## La2AuSi3 in P-6m2
r2SCAN results
volume: 22.6 A^3/atom

## Mg2Rh3B2 in No. 65
r2SCAN results
volume: 12.3 A^3/atom

## SeOF2 in No. 29
r2SCAN+D4 results
volume: 15.7 A^3/atom
experimental value: volume 16.44 Å³/atom (diffraction)

## K2BaYSe3I in No. 11
r2SCAN results
volume: 34.6 A^3/atom

## Cu2CdO4 in No. 88
r2SCAN+U results
volume: 10.7 A^3/atom

## Bi2ZrO4S in P4/mmm
HSE06 results
volume: 14.8 A^3/atom

## BaGeP2 in I-42d
HSE06+D3 results
volume: 24.4 A^3/atom

## Pb2NiTeO6 in C2/m
HSE06 results
volume: 12.7 A^3/atom